Calculated properties

At the r2SCAN level, Ho4PtTl (F-43m) shows a volume per atom of 26.3 Å³/atom.
According to r2SCAN, Ca2Si (Fm-3m) has a formation energy from the elements of -0.55 eV per atom. Measurements on Ca2Si (Pnma) find a formation enthalpy of -168 kJ/mol (powder, 298 K, Knudsen effusion mass spectrometry and microbalance).
According to r2SCAN, LiSbTeO6 (P-31c) (face: (0 0 1)) has a mean surface energy of the equilibrium morphology of 0.49 J m-2, a Wulff area fraction of the main facet family of 64 %, a flatness of the Wulff construction of 5.15, an elongation of the equilibrium crystal shape of 1, a sphericity of the Wulff shape of 0.63 and a formation energy E_f of 5 nm NPs of -1.376 eV per atom.
According to r2SCAN+rVV10, La6SnTe7 (P2_1) has a formation energy from the elements of -1.78 eV per atom.
According to r2SCAN+rVV10, Mg2HfTiN4 (P2/m) has a volume per atom of 10.4 Å³/atom.
According to derived from HSE06, and from the study of self-trapping (r2SCAN, with the carrier's self-interaction removed), with any spin-orbit correction, RbKNaTlF6 (P2_1) has a computed E_g (incl. any SOC shift) − small electron polaron level depth of 1.94 eV.
According to r2SCAN, GdSn22NbO48 (Cmm2) has a calculated density of 6.85 g/cc, an energy above the convex hull of competing phases of 23 meV/atom and an atomisation energy per atom of 5.01 eV per atom.
According to r2SCAN, Ti4ZnAl11 (P4mm) has a magnetic moment of 0.00 μ_B/atom.
At the r2SCAN level, the (100) facet of CuZr2S4 (Fd-3m) (remark: on the second side of (100), nearest to S and Zr) shows a r2SCAN H2(g) dissociative chemisorption barrier of 1.07 eV, a dissociation barrier of adsorbed H2 (r2SCAN) of 1.22 eV, a H2 dissociation TS energy (r2SCAN) of 1.07 eV and a H2 dissociated-state energy with the fragments next to each other (r2SCAN meta-GGA) of 0.95 eV.
At the GW (G₀W₀@r2SCAN) level, CsNa2BO3 (Pmmn) shows a computed electronic band gap of 6.64 eV.
According to r2SCAN, MgSc2Zr2N5 (I4/mmm) (slab: large) has a ΔE_H* (r2SCAN) of 0.15 eV.
According to r2SCAN, Ta6Co16Si7 (Fm-3m) has a calculated density of 10.74 g/cc, an energy above the convex hull of competing phases of -30 meV/atom, an atomisation energy per atom of 5.86 eV per atom and a total DOS at the Fermi energy of 0.70 per eV per atom.
At the r2SCAN level, Ag5F (P-3m1) shows a volume per atom of 16.0 Å³/atom.
According to HSE06, Ac3VO7 (P6_3) has a computed smallest direct band-gap energy E_g,dir of 4.33 eV and a computed electronic band gap E_g with SOC included of 4.15 eV.
At the r2SCAN level, Mo3Al6Si4 (P6_3/mmc) shows a magnetic moment of 0.00 μ_B/atom.
According to r2SCAN, the (111) facet of Os2VGa (Fm-3m) has a surface energy γ of 3.17 J m-2.